DFT results

Crystal & Space group & Case & Theory & Cell volume per atom [A^3/atom] & experiment \\
\hline
ReYNSeF$_{2}$ & P1, No. 1 & - & r2SCAN+rVV10 & 16.3 & - \\
Nb2O5 & Pmmn & no spin & r²SCAN & 14.0 & Nb2O5 (C2/c): volume = 11.91 Å³/atom (diffraction) \\
Mg6TcO8 & Fm-3m & - & r²SCAN & 10.1 & - \\
Cd$_{4}$O$_{4}$H$_{3}$Cl$_{3}$ & C2/m, No. 12 & - & r2SCAN+rVV10 & 15.9 & - \\
TaSb$_{7}$Se$_{13}$ & R3m, No. 160 & - & r2SCAN+rVV10 & 32.2 & - \\
Rb$_{2}$CrCl$_{5}$·H$_{2}$O & Pnma, No. 62 & - & r2SCAN+U & 22.4 & volume = 21.94 Å³/atom (295 K, diffraction) \\
ordered LuFe$_{2}$Ge$_{0.5}$Si$_{0.5}$C & Amm2, No. 38 & - & r²SCAN & 13.4 & - \\
FeCsO$_{2}$ & C2, No. 5 & - & r2SCAN+U & 24.6 & - \\
Ce2MnN3 & Immm & - & r²SCAN & 13.7 & volume = 13.41 Å³/atom (diffraction) \\
Zr2TeBr2 & P63/mmc & - & r2SCAN+D4 & 25.3 & - \\
GeTe2 & Pa-3 & - & vdW-DF3-opt2 & 30.7 & - \\
InGeTe & R-3m, No. 166 & - & r2SCAN+rVV10 & 31.1 & - \\